Formula  Space group  System  Theory  Remark  Result  experimental value
PdNiAuZn  P4/nmm  -  GGA-PBEsol  -  density 12.91 g/cm³; mean distance to the nearest neighbour 2.596 Å  -
Sr4V3O10  C2/m  -  PBE+U  -  formation energy -2.95 eV/atom  -
cubic BaZrO3  Pm-3m  uniaxial strain ∥ [111]: +1.2%  PET-MAD-S 1.6 (machine-learned potential)  without LO-TO splitting  highest zone-center phonon 484 cm-1  unstrained BaZrO3 (cubic perovskite, Pm-3m): highest zone-centre phonon 516 cm⁻¹ (single crystal, infrared reflectivity with Kramers-Kronig analysis)
LiMo3S6  P-3m1  -  LAK  -  density of states within about 0.2 eV of the Fermi level 0.523 states/eV per atom  -